Computed values

anatase TiO2 [I41/amd], Pd substituting for Ti, 10% Pd | GW (G0W0 from r2SCAN) | computed widest gap near the Fermi level: 3.218 eV | computed gap between filled and empty levels: 3.218 eV; vs lab value: undoped TiO2 (I41/amd): optical gap = 3.2 eV (the edge, not the first allowed direct transition, at room temperature, by optical absorption)
MnWO4 [Cmcm] | mTASK (remark: not the ground state) | largest spin moment on one atom: 4.687 μB; vs lab value: MnWO4 (P2/c): ordered moment = 4.6 μB (for Mn, at a low temperature, by neutron powder diffraction, on a polycrystal)
2H-WSe₂, substitutional tin impurity at the selenium site (Sn_Se), substituted fraction x = 1/16 | vdW-DF-C09 | computed widest gap near the Fermi level: 0.542 eV | computed gap between filled and empty levels: 0.000 eV; vs lab value: undoped WSe2 (P63/mmc): band gap = 1.2 eV (indirect)
tetragonal CaMgSb [I4/mmm] | r2SCAN | volume: 27 Å³ per atom